| Formula | Symmetry | Case | expt. | Method | Remark | Atomic volume [Å³/atom] |
|---|---|---|---|---|---|---|
| C10H8Br2Fe | P21 | - | volume 11.53 Å³/atom (100 K, diffraction) | SCAN+rVV10 | - | 11.1 |
| V2CrS6 | C2/m | - | - | r²SCAN+D3(BJ) | - | 16.9 |
| TiPt3Li2 | Cmmm | - | - | r²SCAN+SOC | - | 13.8 |
| Sn2LaKO6 | P4/mmm | - | - | SCAN | - | 13.3 |
| BaTiRuO6 | P-31m | at 4.5 GPa | - | DFT-PBEsol | - | 13.5 |
| orthorhombic-I ZrO2 | Pbca | - | ZrO2 (P21/c): volume 11.74 Å³/atom (diffraction) | DFT (r2SCAN) | - | 11.3 |
| AlAg3F8 | C222 | [100] axis strained uniaxially by -2% | - | DFT-PBEsol | - | 15.3 |
| RhCu3Al3 | R3m | - | - | vdW-DF2 | - | 14.9 |
| AgLuBaS3 | Cmcm | +1% (001) biaxial strain | - | DFT-PBEsol | - | 23.1 |
| Ca2RuCoSn4 | Amm2 | - | - | hybrid DFT (HSE06) | - | 21.5 |
| Y2Hf3TiRh6 | I4mm | - | - | DFT-PBEsol | - | 17.5 |
| Sn2Zn2Sr3 | Immm | +1.5% (001) biaxial strain | - | BEEF-vdW | - | 32.9 |
| ThS | Fm-3m | - | volume 22.93 Å³/atom (diffraction) | DFT (LDA) | - | 22.4 |
| In4NPBi2 | P3m1 | P = 2 GPa | - | DFT-PBEsol | - | 24.3 |
| IrFe5Si2 | P-4m2 | - | - | DFT (r2SCAN) | doubtful | 11.7 |
| Al2In4Ca3 | C2/m | - | - | DFT (r2SCAN) | doubtful: this method may have relaxed the cell to another structure than the given one | 26.1 |
| LuFeSi | Cmcm | - | - | hybrid DFT (HSE06) | doubtful: it relaxed to a cell whose proportions differ from the given one's by over 8% | 17.6 |
| Zn2Cd3Se3Te2 | Cm | [100] axis strained uniaxially by -0.75% | - | DFT (r2SCAN) | - | 28.5 |
| Nb3TaB4 | Pm-3m | [110] axis strained uniaxially by +0.8% | - | PET-MAD-S 1.6 (machine-learned potential) | - | 12.3 |
| BTe3O3F15 | P63/m | - | volume 15.40 Å³/atom (diffraction) | r²SCAN+D3(BJ) | - | 14.1 |
| SrNaSb | P63/mmc | [1-100] axis strained uniaxially by -0.5% | - | DFT-PBEsol | - | 30.8 |
| Y6As2Sb3Bi | C2/m | - | - | DFT (r2SCAN) | - | 28.4 |
| MoCrTa4 | Amm2 | - | - | TM | - | 16.4 |
| CdI2-type HfS2 | - | - | - | rev-vdW-DF2 | - | 21.9 |
| C24H18N6 | P-1 | - | volume 10.20 Å³/atom (298 K, diffraction) | HSE06+D3 | - | 10.0 |
| Pd4InCo | Pm | - | - | DFT-PBEsol | - | 14.8 |
| AlCrF6 | P4/mmm | ordered, space group P4/mmm, 67% unlike pairs | - | hybrid DFT (HSE06) | - | 12.7 |
| ScNi4Zn | F-43m | +1.5% biaxial strain in the (001) plane | - | hybrid DFT (HSE06) | - | 12.7 |
| AgPtF6 | R-3 | [1-100] axis strained uniaxially by +1% | - | DFT-PBEsol | - | 13.8 |
| Ta2La3Y3O14 | C2 | - | - | DFT-PBEsol | - | 14.0 |
| NbF5 | P4/n | P = 4.5 GPa | NbF5 (C2/m) at ambient pressure: volume 14.72 Å³/atom (diffraction) | HSE06+D3 | - | 12.1 |
| Lu | P63/mmc | [11-20] axis strained uniaxially by +1.5% | unstrained Lu (P63/mmc): volume 29.69 Å³/atom (diffraction) | hybrid DFT (HSE06) | - | 30.8 |